DFT results

LDA predicts that the (101) surface of rutile GeO2 (P42/mnm) (4.8 Å film) has an EA of 5.67 eV.
r²SCAN gives Ag1 In1 Mg1 Sr1 (I4/mmm, no. 139) (remark: doubtful: it includes the strain energy of another functional's geometry) a formation energy of -0.20 eV/atom.
PBE+D3 predicts that a nanosheet of Bi1 Sb1 Se1 Te2 (R3m, no. 160) (3L) (remark: doubtful) has an EA of 4.48 eV.
PET-OMAD-S (machine-learned potential) gives lithium selenoindate (LiInSe2) (Pna2_1, no. 33) a volume of 25.9 Å3/atom.
SCAN gives the (11-20) surface of Ga2AsSb (P3m1) (10.6 Å film) an ionization potential of 4.95 eV.
optB88-vdW predicts that neutral Va_W in ordered W0.5Mo0.5Te2 (P2_1/m, no. 11) (24-atom simulation cell) has a DOS near EF (about ±0.4 eV) of 0.484 states/eV per atom.
GGA-PBE gives neutral Va_As in As1 Cl2 Cs1 Sr2 (P-6m2, no. 187) (24 atoms per supercell, pure elements as reference) (remark: doubtful: it includes the strain energy of another functional's geometry) an energy of formation of 3.91 eV.
SevenNet-0 (machine-learned potential) predicts that Pb1 Sn1 Te2 (R-3m, no. 166) has a formation energy of -0.38 eV/atom.
In the lab, GeS0.5Se0.5 (alloy, Pnma) shows an ionisation energy of 5.6 eV (XPS). HSE06@PBE gives a nanosheet of ordered GeS0.5Se0.5 (P2_1/m, no. 11) (2L) an ionization potential of 5.14 eV.
GGA-PBE gives CuPt-ordered In0.5Ga0.5Sb(11-20) surface (R3m, no. 160) (6.8 Å thick) a surface energy per unit area of 0.39 J m⁻².
GGA-PBEsol gives a neutral N vacancy (site 6 of 8) in GeSi5N8 (Pm) (28-atom cell, from the pure elements) an energy of formation of 5.62 eV.
LDA (VWN) predicts that a nanosheet of niobium(IV) oxide (NbO2) (P6_3/mmc, no. 194) (4L) has a DOS near EF (about ±0.2 eV) of 0.717 states/eV per atom.